Li4Sr4Ga3AlN8 (space group Pm) was studied in an estimate of Ce³⁺'s light (r2SCAN+U ΔSCF and a learned potential's force constants), where its predicted Stokes shift ΔS of the Ce³⁺ activator equals 0.27 eV and its estimated FWHM of each of the two Ce³⁺ emission bands at 300 K equals 211 meV.

LuHO (space group F4̄3m) was studied in an estimate of Ce³⁺'s light (r2SCAN+U ΔSCF and a learned potential's force constants), where its predicted Stokes shift ΔS of the Ce³⁺ activator equals 0.25 eV and its estimated FWHM of each of the two Ce³⁺ emission bands at 300 K equals 271 meV.

Within an estimate of Ce³⁺'s light (r2SCAN+U ΔSCF and a learned potential's force constants), Sr₂CaB₂O₆ (space group C2/m) is found to have a predicted Stokes shift ΔS of the Ce³⁺ activator of 0.56 eV and an estimated FWHM of each of the two Ce³⁺ emission bands at 300 K of 323 meV.

YOI (space group P4/nmm) was studied in an estimate of Ce³⁺'s light (PBEsol ΔSCF and a learned potential's force constants), where its predicted Stokes shift ΔS of the Ce³⁺ activator equals 0.13 eV and its estimated FWHM of each of the two Ce³⁺ emission bands at 300 K equals 144 meV.